When MoTiS2Se2 (P3m1, #156) is calculated with r2SCAN+D3(BJ), the length of lattice vector a is 3.315 Å and the unit-cell parameter c is 12.49 Å.
We ran r2SCAN meta-GGA on a neutral vacant Se site (Vac_Se) (site 2 of 3) in ordered MgTe0.25Se0.75 (R3m, #160) (-3% biaxial strain in the (0001) plane of the ordered structure, 32-atom supercell, referenced to the pure elements) (remark: doubtful: it includes the strain energy of another functional's geometry) and found that its defect formation energy is 4.8 eV.
We ran HSE06@PBE on the (010) surface of Li2GaAlO4 (C2/m) (7.2 Å film) and found that its ionization potential (IP) is 7.2 eV.
When a two-dimensional (2D) nanosheet of Pb3SnS2Se2 is calculated with rSCAN (remark: doubtful), the ionization potential (IP) is 4.6 eV.
We ran GGA-PBE on a neutral vacant P site (Vac_P) in Cd2BaP2 (P-3m1, #164) (periodic cell with 30 atoms) and found that its average outward breathing displacement of the defect's nearest neighbours is -0.132 Å and its max. displacement of host atoms is 0.272 Å.
We ran GGA-PBE on the (100) ordered MoAs0.5P0.5 surface (Pmn21, #31) (slab thickness = 5.0 Å) and found that its DOS near EF (about ±0.2 eV) is 0.562 states/eV per atom.
We ran GGA-PBEsol on the (11-20) ordered AlP0.5As0.5 surface (R3m, #160) (slab thickness = 11.8 Å) and found that its mean distance to the closest neighbouring atom is 2.375 Å, its slab thickness d between the centres of the outermost atoms is 10.53 Å and its minimum atomic pair distance r_min is 2.325 Å.
We ran PBE+D3(BJ) on the (11-20) Al3In2AsSb4 surface (R3m, #160) (slab thickness = 4.4 Å) and found that its ionization potential (IP) is 5.1 eV.
When a (001)-oriented surface of YTaO4 (yttrium tantalate) (P21, #4) (slab thickness = 5.3 Å) is calculated with GGA-PBEsol, the mean distance to the closest neighbouring atom is 2.022 Å, the slab thickness d between the centres of the outermost atoms is 4.327 Å and the minimum atomic pair distance r_min is 1.958 Å.
When ordered Si0.375Ge0.625 (P-43m, #215) is calculated with GGA-PBEsol, the theoretical density is 4.257 g/cc, the mean distance to the closest neighbouring atom is 2.415 Å, the length of lattice vector a is 5.588 Å, the average bond length from Si to its 4 closest atoms is 2.411 Å and the average bond length from Ge to its 4 closest atoms is 2.425 Å.
We ran DFT-LDA on a two-dimensional (2D) nanosheet of BiSb5Te9 (Cm, #8) (1-layer slab) and found that its me* is 0.09 m_e.
When Zn2CdMgS4 (P3m1, #156) is calculated with GGA-PBEsol, the second-order elastic constant C13 is 46.54 GPa, the second-order elastic constant C33 is 123.3 GPa, the second-order elastic constant C44 is 17.93 GPa, the Hill-averaged Poisson ratio is 0.349, the longitudinal wave speed cL in a polycrystal is 5.039 km s⁻¹ and the transverse elastic wave velocity in the polycrystal is 2.428 km s⁻¹.
When AlGaInN3 (P3m1, #156) is calculated with GGA-PBE (remark: doubtful), the average electronic part of the relative permittivity is 7.087 and the directionally averaged long-wavelength refractive index is 2.662.
Measurements on WSSe (P3m1) find an optical gap of 1.84 eV (film, 1 layer, photoluminescence band centre). When a two-dimensional (2D) nanosheet of WSSe (Cm, #8) (2-layer) is calculated with PBE+D3(BJ), the calculated band gap Eg is 1.3 eV.
When Zn5CdS3Se3 (P3m1, #156) is calculated with GGA-PBEsol (remark: doubtful), the average electronic part of the relative permittivity is 6.968 and the directionally averaged long-wavelength refractive index is 2.640.
When P substituting for Se (next to 3 W) in TaWS3Se (P3m1) (1 in 6) is calculated with DFT-LDA (remark: doubtful: it includes the strain energy of another functional's geometry), the ΔE_sub is 1.3 eV.
We ran GGA-PBE on a two-dimensional (2D) nanosheet of TiHf2S6 (C2/m, #12) (2-layer) and found that its mh* (harmonic average over directions) is 0.221 m_e.
We ran GGA-PBE on the (110) surface of NaS2 (I-42d) (6.9 Å film) and found that its CBM depth below vacuum is 3.4 eV.
When PbFCl-type SrFCl is calculated with DFT-LDA, the me* is 0.58 m_e.
When the (010) surface of TaNb3Ru4 (Cmmm) (5.9 Å film) is calculated with r2SCAN meta-GGA (remark: doubtful), the DOS near EF (about ±0.2 eV) is 1.056 states/eV per atom.
When the (10-11) trigonal tellurium surface (slab thickness = 8.5 Å) is calculated with revPBE (remark: doubtful: it includes the strain energy of another functional's geometry), the surface energy γ is 0.1 J m-2.
We ran GGA-PBEsol on Sn2InAlCu2O8 (C2/m, #12) and found that its magnetic moment is 0.0 μB/atom.
We ran PET-OMat-S+D3(BJ) (machine-learned potential) on a P atom occupying a S lattice site (P_S) in ZnCdSSe (Pmm2, #25) (on 1 of 8 sublattice sites) and found that its ΔE_sub is 2.0 eV.
When a (100)-oriented surface of Mg2SnO4 (magnesium orthostannate) (Pbam, #55) (slab thickness = 7.8 Å) is calculated with GGA-PBE, the mean distance to the closest neighbouring atom is 2.002 Å, the slab thickness d between the centres of the outermost atoms is 7.356 Å and the minimum atomic pair distance r_min is 1.972 Å.